Calculated properties

cubic Eu2SrIrO6 (Fm-3m) was studied in MACE-MPA-0 (machine-learned potential), where its average volume per atom equals 15.3 Å3/atom.
IrCo2PtSi4 (Pm) was studied in PBEsol, where its average volume per atom equals 13.0 Å3/atom.
Within PBE+D3(BJ), body-centered tetragonal zinc oxide is found to have an average volume per atom of 12.6 Å3/atom. As measured, ZnO (P63mc) has a volume of 11.90 Å³/atom (293 K, diffraction).
Within PBE+U, TbGd4Tl3 (I4/mcm) is found to have an average volume per atom of 29.6 Å3/atom.